Zn2Cd2MgTe5 [I-4m2]
functional: r²SCAN
remark: without LO-TO splitting
highest Γ-point phonon frequency: 283 1/cm

Si2N2O [Cmc2_1], +3% biaxial strain in the (001) plane
functional: GGA-PBEsol
remark: without LO-TO splitting
highest Γ-point phonon frequency: 994 1/cm

AlPtCu4 [F-43m]
functional: PET-OMAD-S (machine-learned potential)
remark: without LO-TO splitting
highest Γ-point phonon frequency: 393 1/cm

BiMgBaF [P4/nmm]
functional: GGA-PBEsol
remark: without LO-TO splitting
highest Γ-point phonon frequency: 268 1/cm

SnCd4Te5 [R-3m], on the lattice of Pb4SnTe5
functional: MACE-MPA-0 (machine-learned potential)
remark: without LO-TO splitting
highest Γ-point phonon frequency: 81 1/cm

GaInS2 [Cm]
functional: PET-OMAD-S+D3(BJ) (machine-learned potential)
remark: doubtful: it relaxed to a cell whose proportions differ from the given one's by over 8%; without LO-TO splitting
highest Γ-point phonon frequency: 332 1/cm

Pd5Mo [Cmmm]
functional: EAM (force field)
remark: without LO-TO splitting
highest Γ-point phonon frequency: 207 1/cm

PdSi [P4/nmm]
functional: PET-OMAD-S (machine-learned potential)
remark: without LO-TO splitting
highest Γ-point phonon frequency: 348 1/cm

LaCaBa10 [I4/mmm]
functional: r²SCAN
remark: without LO-TO splitting
highest Γ-point phonon frequency: 107 1/cm

AuInPd2 [P4/mmm]
functional: GGA-PBEsol
remark: without LO-TO splitting
highest Γ-point phonon frequency: 172 1/cm

GePb2C2Sn [I-4m2]
functional: r²SCAN
remark: without LO-TO splitting
highest Γ-point phonon frequency: 550 1/cm

HgZr2N [Cmcm], on the lattice of Zr2ZnN
functional: GGA-PBEsol
remark: without LO-TO splitting
highest Γ-point phonon frequency: 587 1/cm

Al4Ga3ScN8 [P3m1]
functional: GGA-PBEsol
remark: without LO-TO splitting
highest Γ-point phonon frequency: 812 1/cm

Al6CuAuBa2 [R-3m]
functional: GGA-PBEsol
remark: without LO-TO splitting
highest Γ-point phonon frequency: 453 1/cm

ZnNaRbS2 [C2/c]
functional: SevenNet-0 (machine-learned potential)
remark: without LO-TO splitting
highest Γ-point phonon frequency: 287 1/cm

rhombohedral Sb2Te3 [R-3m]
functional: BEEF-vdW
remark: without LO-TO splitting
highest Γ-point phonon frequency: 161 1/cm
observed: highest zone-centre phonon 165 cm⁻¹ (rhombohedral, Raman spectroscopy)

MgLuNO [P4/mmm]
functional: HSE
remark: without LO-TO splitting
highest Γ-point phonon frequency: 540 1/cm

SnPb2Br6 [R-3m]
functional: r²SCAN+rVV10
remark: without LO-TO splitting
highest Γ-point phonon frequency: 160 1/cm

Li2SiF6 [P-31m], on the lattice of Li2TiF6
functional: r²SCAN
remark: without LO-TO splitting
highest Γ-point phonon frequency: 679 1/cm

Cd2Mg2KAs3 [R-3m]
functional: SevenNet-l3i5 (machine-learned potential)
remark: without LO-TO splitting
highest Γ-point phonon frequency: 294 1/cm

Zn2SiGeSe6 [R3]
functional: rVV10
remark: without LO-TO splitting
highest Γ-point phonon frequency: 319 1/cm

AuMoTi2 [Ama2]
functional: GGA-PBEsol
remark: without LO-TO splitting
highest Γ-point phonon frequency: 344 1/cm

Zn2Mg4S4TeSe [Cm], +3% shear strain between [001] and [010]
functional: GGA-PBEsol
remark: without LO-TO splitting
highest Γ-point phonon frequency: 350 1/cm

GaBP2 [R3m]
functional: rev-vdW-DF2
remark: without LO-TO splitting
highest Γ-point phonon frequency: 710 1/cm

GaYCO [R-3m]
functional: GGA-PBEsol
remark: without LO-TO splitting
highest Γ-point phonon frequency: 649 1/cm

ZrSi3CGe3 [R3m]
functional: MACE-MPA-0 (machine-learned potential)
remark: without LO-TO splitting
highest Γ-point phonon frequency: 479 1/cm

Zn2ScY [Fm-3m]
functional: r²SCAN
remark: without LO-TO splitting
highest Γ-point phonon frequency: 192 1/cm

TiMg6O8 [Fm-3m]
functional: LDA+U
remark: without LO-TO splitting
highest Γ-point phonon frequency: 669 1/cm

Ca4N2HI [R-3m]
functional: r²SCAN
remark: without LO-TO splitting
highest Γ-point phonon frequency: 800 1/cm

AuPd3Ca2 [R-3m]
functional: HSE
remark: without LO-TO splitting
highest Γ-point phonon frequency: 228 1/cm

RbHS [Cmcm], at 3 GPa, started as Ama2
functional: r²SCAN
remark: without LO-TO splitting
highest Γ-point phonon frequency: 2664 1/cm

In3BN2P2 [P-4m2], -1.5% biaxial strain in the (001) plane
functional: GGA-PBEsol
remark: without LO-TO splitting
highest Γ-point phonon frequency: 646 1/cm